Co$_{2}$Cu$_{2}$Ti (I4/mmm) by GGA-PBEsol (remark: without LO-TO splitting) => top optical phonon 267 cm⁻¹
RhIrBaO$_{6}$ (P312) by HSE (remark: without LO-TO splitting) => top optical phonon 725 cm⁻¹
AlKSbH (R3m) by PET-OMat-S (machine-learned potential) (remark: without LO-TO splitting) => top optical phonon 1552 cm⁻¹
BaSrSc2Se6 (Cm) by GGA-PBEsol (remark: without LO-TO splitting) => top optical phonon 270 cm⁻¹
Zr2MoSe3Te3 (P3m1) by r²SCAN+rVV10 (remark: without LO-TO splitting) => top optical phonon 269 cm⁻¹
rhombohedral S by DFT-LDA (remark: without LO-TO splitting) => top optical phonon 439 cm⁻¹ [measured: highest zone-centre phonon = 471 cm⁻¹ (183 K, Raman)]
Cd$_{3}$Mg$_{2}$S$_{3}$Te$_{2}$ (R3m), uniaxial strain ε = -0.8% along [11$\bar{2}$0] by GGA-PBEsol (remark: without LO-TO splitting) => top optical phonon 363 cm⁻¹
Ta$_{2}$AlLaO$_{8}$ (Imm2) by GGA-PBEsol (remark: without LO-TO splitting) => top optical phonon 846 cm⁻¹
Ga$_{2}$ZnSiN$_{4}$ (I$\bar{4}$2m) by r²SCAN+D3(BJ) (remark: without LO-TO splitting) => top optical phonon 824 cm⁻¹
Hg$_{3}$S$_{2}$Se (Immm) by MACE-MPA-0 (machine-learned potential) (remark: without LO-TO splitting) => top optical phonon 196 cm⁻¹
Sr$_{2}$CN$_{2}$Cl$_{2}$ (C2/m) by GGA-PBEsol (remark: without LO-TO splitting) => top optical phonon 2045 cm⁻¹
TlF (P4/nmm), under an applied pressure of 0.5 GPa by vdW-DF3-opt2 (remark: without LO-TO splitting) => top optical phonon 207 cm⁻¹
ZrTiSe4 (P2/m), -3% uniaxial strain along [010] by optB88-vdW (remark: without LO-TO splitting) => top optical phonon 277 cm⁻¹
Ga4Al3P3Sb4 (R3m), +2.25% shear strain between [0001] and [1-100] by GGA-PBEsol (remark: without LO-TO splitting) => top optical phonon 423 cm⁻¹
In$_{3}$SbSe$_{2}$ (Immm), under an applied pressure of 0.5 GPa by r²SCAN (remark: without LO-TO splitting) => top optical phonon 163 cm⁻¹
HfRu4Zn2Ge (P4/mmm) by PET-OMat-S (machine-learned potential) (remark: without LO-TO splitting) => top optical phonon 251 cm⁻¹